{"compound": "AlMgNO", "space_group": "Pmc21, orthorhombic", "method": "DFT-HSE06", "mean atomic volume [Å^3/atom]": 11}
{"compound": "Sr2Ca2SbBiSe", "space_group": "I4mm, tetragonal", "method": "DFT-HSE06", "mean atomic volume [Å^3/atom]": 35}
{"compound": "HgCd5O6", "space_group": "C2/m, monoclinic", "system": "-0.8% biaxial strain in the (001) plane", "method": "DFT-PBEsol", "mean atomic volume [Å^3/atom]": 13}
{"compound": "W3Se2Te4", "space_group": "P3m1, trigonal", "system": "+0.8% uniaxial strain along [1-100]", "method": "r2SCAN+rVV10", "mean atomic volume [Å^3/atom]": 25}
{"compound": "CoCr", "space_group": "Pnma, orthorhombic", "system": "at 5 GPa", "method": "SOGGA11", "mean atomic volume [Å^3/atom]": 11}
{"compound": "Sr2Mg2ZnHg3Si4", "space_group": "Pm", "method": "DFT-r2SCAN", "mean atomic volume [Å^3/atom]": 22}
{"compound": "cubic perovskite SrNbO3", "space_group": "Pm-3m", "method": "TM", "mean atomic volume [Å^3/atom]": 13, "measured": "SrNbO3 (Pnma): volume = 13.07 Å³/atom (diffraction)"}
{"compound": "Fe4Pt3Ni", "space_group": "Pmmm", "method": "DFT-HSE06", "mean atomic volume [Å^3/atom]": 14}